Hf2SSe3, sheet, +3% biaxial strain in its plane / HSE06@PBE / calculated band gap: 1.86 eV
ZnBa2Ca2Pd3O8 (P4/mmm) / PBE / calculated band gap: 0.00 eV
NaLiBa2P2 (P-62m) / PBE / calculated band gap: 0.80 eV
In2GeSiO7 (Cm), +1.5% equibiaxial strain in (100), other strain components zero / HSE06@PBE / calculated band gap: 3.68 eV
AuCuSn2 (Pnnm) / LDA+SOC / calculated band gap: 0.00 eV
LaLuO3 (P3m1), -1.6% biaxial strain in the (0001) plane / PBE / calculated band gap: 4.19 eV; vs experiment: unstrained LaLuO3 (perovskite, Pnma): optical gap = 5.6 eV
In2GaAlN4 (P3m1), -0.8% isotropic strain within the (0001) plane / PBEsol / calculated band gap: 0.43 eV
Y3Sc3FeSb2 (Amm2), +2% axial strain in the [010] direction / r2SCAN / calculated band gap: 0.00 eV
ordered In0.5Ga0.5As (R-3m), using the InGaSb2 cell parameters / r²SCAN+SOC / calculated band gap: 0.00 eV; vs experiment: In0.5Ga0.5As (alloy): band gap = 0.8 eV (polycrystal, 100 K, direct, n = 5e16 to 2.5e18 cm-3, photoconductivity)
α-germanium selenide / GW (G0W0@PBE) / calculated band gap: 1.12 eV; vs experiment: band gap = 1.0 eV (single crystal, optical absorption)
niobium diselenide, atomically thin sheet, uniaxially strained in-plane by +1.5%, normal to a shortest lattice vector / PBEsol / calculated band gap: 0.00 eV
TiPBr (P-6m2), +1.5% isotropic strain within the (0001) plane / LDA (VWN) / calculated band gap: 0.00 eV
LaLu2SbO6 (R32) / PBE / calculated band gap: 1.07 eV
TaNbCN (P3m1), -0.75% axial strain in the [0001] direction / PBEsol / calculated band gap: 0.00 eV
RbCdSb (P4/nmm), -1.2% isotropic strain within the (001) plane / PBE0 / calculated band gap: 0.00 eV
RhAl5 (Amm2), +1.5% axial strain in the [010] direction / PBEsol / calculated band gap: 0.00 eV
Ga2AlSb3 (I-4m2) / GW (G0W0@PBE) / calculated band gap: 1.05 eV
B20 RuGe (P213), +1% isotropic strain within the (111) plane / GW (G0W0@PBE) (remark: doubtful: the step to a band edge, which was taken from another method's bands, may not hold here) / calculated band gap: 0.24 eV; vs experiment: unstrained RuGe (B20 cubic, P213): band gap = 0.15 eV (ceramic, electrical resistivity)
Sn3GeSi3 (Cm) / r2SCAN (remark: doubtful: the gap is so narrow that the bands may be crossed or inverted) / calculated band gap: 0.11 eV
Ga2AlPAs2 (P3m1), -2.4% uniaxial strain along [0001] / GW (G0W0@LDA) / calculated band gap: 1.12 eV
AuCuCl2 (R3m), at 1.5 GPa / GLLB-SC / calculated band gap: 1.13 eV
MgCd3Sn2O6 (P3m1), using the MgCd3Zn2O6 cell parameters / HSEsol / calculated band gap: 0.00 eV
AlBAs2 (R3m) / HSE06@PBE / calculated band gap: 1.09 eV
CoMn2SnO6 (R3) / LDA / calculated band gap: 0.00 eV
SnGeSi6 (Amm2), +0.8% uniaxial strain along [010] / PBE (remark: doubtful: the gap is so narrow that the bands may be crossed or inverted) / calculated band gap: 0.06 eV
Cu2CdWO4 (I4mm), at p = 8 GPa / BLYP / calculated band gap: 0.69 eV
BaSrZrNbO6 (F-43m) / TPSS / calculated band gap: 0.00 eV
YSc2AlN4 (I4/mmm), at p = 6 GPa / HSE06 / calculated band gap: 1.33 eV
SnSi5 (P21/m), -2% isotropic strain within the (001) plane / HSE03 / calculated band gap: 0.31 eV
tetragonal rutile tin dioxide / HSE06@PBE / calculated band gap: 2.72 eV; vs experiment: band gap = 3.64 eV
InCuSe (Pma2) / HSE06 / calculated band gap: 0.00 eV
TaNb2P3 (Imm2), [010], [100] shear strain component = +2.25% / PBEsol / calculated band gap: 0.00 eV